Calculated properties

We ran PBE+D3(BJ) on Ga2S2Se (space group P-3m1) and found that its a-axis length is 3.689 angstrom, its lattice parameter c is 9.615 angstrom, its ρ is 4.139 g/cc and its distance from Ga to its farthest first-shell neighbor is 2.363 angstrom. When unstrained SrTiO3 (Pm-3m) is measured, the density is 5.123 g/cm³ (298 K). When strontium titanium oxide (SrTiO$_3$) (space group P6$_3$/mmc) (+1% uniaxial strain along [1-100]) is calculated with r2SCAN meta-GGA, the a-axis length is 5.612 angstrom, the lattice parameter c is 13.71 angstrom, the ρ is 4.922 g/cc, the mean nearest-neighbour distance is 2.081 angstrom, the minimum first-shell distance around Sr is 2.644 angstrom and the distance from Sr to its farthest first-shell neighbor is 2.870 angstrom. As measured, unstrained ZnS (wurtzite 2H, P63mc) has a = 3.82, c = 6.26 Å (synthetic) and a density of 4.09 g/cm³ (X-ray density). When wurtzite zinc(II) sulfide (space group P6$_3$mc) (-1.6% biaxial strain in the (0001) plane) is calculated with GGA-PBEsol, the a-axis length is 3.723 angstrom, the lattice parameter c is 6.274 angstrom, the ρ is 4.297 g/cc, the mean nearest-neighbour distance is 2.301 angstrom, the minimum first-shell distance around Zn is 2.301 angstrom and the distance from Zn to its farthest first-shell neighbor is 2.315 angstrom. We ran GGA-PBEsol on MoW$_2$Si$_6$ (space group C222) (at 4 GPa) and found that its a-axis length is 4.550 angstrom, its lattice parameter b is 7.888 angstrom, its lattice parameter c is 6.559 angstrom, its ρ is 8.920 g/cc, its mean nearest-neighbour distance is 2.542 angstrom and its minimum first-shell distance around Mo is 2.550 angstrom. We ran r2SCAN meta-GGA on Hf3Cu4Ge2 (space group P-62m) and found that its a-axis length is 6.330 angstrom, its lattice parameter c is 3.979 angstrom, its ρ is 11.25 g/cc, its mean nearest-neighbour distance is 2.513 angstrom, its minimum first-shell distance around Hf is 2.602 angstrom and its distance from Hf to its farthest first-shell neighbor is 3.312 angstrom. When Mn$_2$CrCu$_3$O$_6$ (space group C2/m) is calculated with PBE+U, the a-axis length is 5.523 angstrom, the lattice parameter b is 9.028 angstrom, the lattice parameter c is 5.952 angstrom and the angle β between the conventional lattice vectors a and c is 105.8 deg. When Al$_4$CuRh (space group P4/mmm) (at 2.5 GPa) is calculated with GGA-PBEsol, the a-axis length is 4.208 angstrom, the lattice parameter c is 5.443 angstrom, the ρ is 4.726 g/cc and the mean nearest-neighbour distance is 2.505 angstrom. When TiSn2Se6 (space group C2/m) is calculated with rev-vdW-DF2, the a-axis length is 13.60 angstrom, the lattice parameter b is 3.754 angstrom, the lattice parameter c is 8.879 angstrom, the ρ is 5.676 g/cc, the mean nearest-neighbour distance is 2.650 angstrom and the angle β between the conventional lattice vectors a and c is 101.5 deg. When AlGa$_2$P$_2$As (space group P3m1) (at 6 GPa) is calculated with GGA-PBEsol, the a-axis length is 3.817 angstrom, the lattice parameter c is 9.364 angstrom, the ρ is 4.262 g/cc, the mean nearest-neighbour distance is 2.324 angstrom, the minimum first-shell distance around As is 2.367 angstrom and the distance from As to its farthest first-shell neighbor is 2.393 angstrom. In the lab, CeO2 (Fm-3m) shows a = 5.408 Å (polycrystal, X-ray diffraction) and a density of 7.3 g/cm³ (approximate). We ran GGA-PBEsol on ceria (cerium(IV) oxide) (space group Fm$\bar{3}$m) and found that its a-axis length is 5.398 angstrom, its ρ is 7.269 g/cc, its mean nearest-neighbour distance is 2.337 angstrom, its minimum first-shell distance around Ce is 2.337 angstrom and its distance from Ce to its farthest first-shell neighbor is 2.337 angstrom. When EuSb₂S₄ (space group Pnma, orthorhombic) is calculated with PBE+U, the a-axis length is 11.63 angstrom, the lattice parameter b is 4.069 angstrom and the lattice parameter c is 14.59 angstrom. When CdZnGeSiO$_6$ (space group R3) (+1% uniaxial strain along [0001]) is calculated with r2SCAN meta-GGA, the a-axis length is 4.945 angstrom, the lattice parameter c is 14.56 angstrom, the ρ is 6.049 g/cc, the mean nearest-neighbour distance is 1.866 angstrom, the minimum first-shell distance around Ge is 1.855 angstrom and the distance from Ge to its farthest first-shell neighbor is 1.960 angstrom. When In3GaS6 (space group R3) (-0.75% uniaxial strain along [11-20]) is calculated with GGA-PBE, the a-axis length is 6.559 angstrom, the lattice parameter c is 17.63 angstrom, the ρ is 4.626 g/cc, the mean nearest-neighbour distance is 2.519 angstrom, the minimum first-shell distance around Ga is 2.438 angstrom and the distance from Ga to its farthest first-shell neighbor is 2.596 angstrom. We ran GGA-PBEsol on MgSrSe$_2$ (space group R$\bar{3}$m) (+0.75% biaxial strain in the (0001) plane) and found that its a-axis length is 4.156 angstrom, its lattice parameter c is 20.05 angstrom, its ρ is 4.482 g/cc, its mean nearest-neighbour distance is 2.867 angstrom, its minimum first-shell distance around Sr is 3.054 angstrom and its distance from Sr to its farthest first-shell neighbor is 3.054 angstrom. We ran r2SCAN meta-GGA on CoPt3Si4 (space group Pm) (+0.5% biaxial strain in the (001) plane) and found that its a-axis length is 5.430 angstrom, its lattice parameter b is 3.547 angstrom, its lattice parameter c is 5.900 angstrom, its ρ is 11.05 g/cc, its mean nearest-neighbour distance is 2.356 angstrom and its minimum first-shell distance around Co is 2.313 angstrom. We ran r2SCAN meta-GGA on Cu$_2$Ag (space group P$\bar{3}$m1) and found that its a-axis length is 2.708 angstrom, its lattice parameter c is 6.431 angstrom, its ρ is 9.550 g/cc and its mean nearest-neighbour distance is 2.570 angstrom.